DFT results

Task: estimate the DFT (r2SCAN) result for the neutral V_Sb defect (next to 4 Al) in GaAl₄As₂Sb₃ (P1, no. 1) (40-atom cell).
Answer: calculated widest DOS gap near the Fermi level EF 0.385 eV and calculated energy of the lowest unoccupied state relative to the highest occupied state 0.385 eV

When undoped ZnIn2Se4 (phase not stated) is measured, the band gap is 1.82 eV (single crystal, photoelectric measurements).
Q: What does DFT (r2SCAN) give for a neutral Zn-on-In antisite in ZnIn2Se4 (P-42m) (28-atom cell)?
A: The calculated widest DOS gap near the Fermi level EF is 1.353 eV and the calculated energy of the lowest unoccupied state relative to the highest occupied state is 0.000 eV.

Task: estimate the HISS result for Cd2Zn2Se3Te (R3m).
Answer: calculated widest DOS gap near the Fermi level EF 1.704 eV and calculated energy of the lowest unoccupied state relative to the highest occupied state 1.704 eV

Task: estimate the hybrid DFT (HSE06) result for RbCaBrI₂ (P2₁/m, no. 11).
Answer: calculated widest DOS gap near the Fermi level EF 4.955 eV and calculated energy of the lowest unoccupied state relative to the highest occupied state 4.955 eV

As measured, undoped AgCuS (room-temperature orthorhombic (beta), Cmc21) has a band gap of 0.9 eV (optical diffuse reflectance).
Q: What does hybrid DFT (HSE06) give for the Se_S defect in AgCuS (Cmcm, no. 63) (1 in 8)?
A: The calculated widest DOS gap near the Fermi level EF is 1.066 eV and the calculated energy of the lowest unoccupied state relative to the highest occupied state is 1.066 eV.

In experiments on ZnGeN2 (Pna21), the band gap is 3.4 eV (vapor-liquid-solid grown, photoluminescence).
Task: estimate the AM05 result for β-NaFeO2-type ZnGeN₂.
Answer: calculated widest DOS gap near the Fermi level EF 1.944 eV and calculated energy of the lowest unoccupied state relative to the highest occupied state 1.944 eV

As measured, Cu2HgGeS4 (high-temperature orthorhombic, Pmn21) has a band gap of 1.6 eV.
Task: estimate the hybrid DFT (HSE06) result for stannite-type Cu₂HgGeS₄.
Answer: calculated widest DOS gap near the Fermi level EF 1.181 eV and calculated energy of the lowest unoccupied state relative to the highest occupied state 1.181 eV

Q: What does DFT (PBEsol) give for the Ga_Ge defect in SnGe₂SiO₈ (P2/m, no. 10) (1 in 8)?
A: The calculated widest DOS gap near the Fermi level EF is 1.858 eV and the calculated energy of the lowest unoccupied state relative to the highest occupied state is 0.000 eV.

Q: What does DFT (PBEsol) give for a neutral He interstitial in GaAsS3Se (P1) (36-atom cell)?
A: The calculated widest DOS gap near the Fermi level EF is 1.112 eV and the calculated energy of the lowest unoccupied state relative to the highest occupied state is 1.112 eV.

As measured, undoped GeS2 (amorphous, glass) has an optical gap of 3.2 eV (approximate).
Task: estimate the DFT (LDA) result for the W_Ge defect in GeS₂ (I4̄2d, no. 122) (1 in 10).
Answer: calculated widest DOS gap near the Fermi level EF 1.209 eV and calculated energy of the lowest unoccupied state relative to the highest occupied state 0.597 eV

Task: estimate the DFT (r2SCAN) result for the neutral Li_Ca defect in LiCaCl₃ (R3c, no. 161) (40-atom cell).
Answer: calculated widest DOS gap near the Fermi level EF 6.453 eV and calculated energy of the lowest unoccupied state relative to the highest occupied state 0.000 eV

Task: estimate the r²SCAN+rVV10 result for TlCdZrF₇ (Cmcm, no. 63).
Answer: calculated widest DOS gap near the Fermi level EF 5.559 eV and calculated energy of the lowest unoccupied state relative to the highest occupied state 5.559 eV

Q: What does hybrid DFT (HSE06) give for Ge3Si13 (Pmm2)?
A: The calculated widest DOS gap near the Fermi level EF is 0.995 eV and the calculated energy of the lowest unoccupied state relative to the highest occupied state is 0.995 eV.

Q: What does sX-LDA give for the neutral V_S defect (site 1 of 2) in Zn₆S₅Se (P31m, no. 157) (36-atom cell)?
A: The calculated widest DOS gap near the Fermi level EF is 2.553 eV and the calculated energy of the lowest unoccupied state relative to the highest occupied state is 2.553 eV.

Task: estimate the DFT (LDA) result for the neutral V_Mn defect in MnCO₃ (P2/c, no. 13) (40-atom cell) (remark: not the ground state).
Answer: calculated widest DOS gap near the Fermi level EF 1.352 eV and calculated energy of the lowest unoccupied state relative to the highest occupied state 0.000 eV

Q: What does hybrid DFT (HSE06) give for S substituting for N (next to 2 Mg and 2 Ta) in MgTa2N4 (Cmcm) (1 in 24)?
A: The calculated widest DOS gap near the Fermi level EF is 1.044 eV and the calculated energy of the lowest unoccupied state relative to the highest occupied state is 0.000 eV.